tetragonal ZrSiO4 (zirconium silicate) (I4_1/amd, No. 141); PET-OMAD-S (machine-learned potential); bulk modulus: 212 GPa; vs experiment: bulk modulus = 223.9 GPa (zircon, 298 K, adiabatic)
monoclinic AgCuAl2 (P2/m, No. 10); DFT-PBEsol; transverse speed of sound in a polycrystal: 2.372 km/s; elastic Debye temperature: 323.8 K
delta-AuSn (P6_3/mmc, No. 194); RPBE; lowest optical phonon at the zone centre (negative if imaginary): 51.07 cm⁻¹
tetragonal CdCu2S2 (I4/mmm, No. 139); DFT-r2SCAN; formation energy: -0.21 eV/atom
CsCl-type LiAg (Pm-3m, No. 221); LDA (VWN); density of states within about 0.2 eV of the Fermi level: 0.304 states/eV per atom
trigonal SrZn2Sb2 (P-3m1, No. 164); DFT-PBE; volume: 27.7 Å³/atom; vs experiment: volume = 27.06 Å³/atom (diffraction)
cubic ordered AlAs0.75P0.25 (P-43m, No. 215); PET-OMat-S (machine-learned potential); longitudinal speed of sound in a polycrystal: 6.166 km/s; transverse speed of sound in a polycrystal: 3.529 km/s; elastic Debye temperature: 411.4 K
niningerite (magnesium sulfide); optB88-vdW; hole mass (harmonic mean over directions): 0.506 m_e